Crystal  Symmetry  Case  Method  Remark  Result  lab value
Al2InO6Y  R32, No. 155  -  HSE06@PBE  -  computed band gap 4.0 eV  -
BiMnTe3  C2/m, No. 12  -  rev-vdW-DF2  doubtful  DOS within ~0.2 eV of EF 0.268 states/eV per atom  -
Cu3GaN  Pm-3m, No. 221  -  PET-OMAD-S (machine-learned potential)  -  atomic volume 12 Å³ per atom  -
B3Ga4P7  Cm, No. 8  +1.5% axial strain in the [001] direction  PET-OMAD-S (machine-learned potential)  -  atomic volume 16 Å³ per atom  -
2H-aluminum nitride  -  (11-20) plane strained biaxially by +0.8%  PBE+D3  without LO-TO splitting  highest phonon wavenumber at q = 0 (without LO–TO splitting) 715 1/cm  AlN (F-43m): highest zone-centre phonon = 646 cm⁻¹ (film, infrared spectroscopic ellipsometry)
titanium trisulfide  -  sheet  r2SCAN meta-GGA  -  computed band gap 0.5 eV  -
ordered Ge0.5Si0.5O2  P-421m, No. 113  with the lattice vectors of SnSiO4  r2SCANh  -  computed band gap 2.4 eV  -
Cd2ZnI6  P-3m1  -  PET-OMAD-S+D3(BJ) (machine-learned potential)  -  polycrystalline shear modulus in the Voigt-Reuss-Hill approximation 13.12 GPa; E_Hill 33.43 GPa; C11 52.86 GPa; C12 19.30 GPa; C13 11.22 GPa; C33 37.58 GPa  -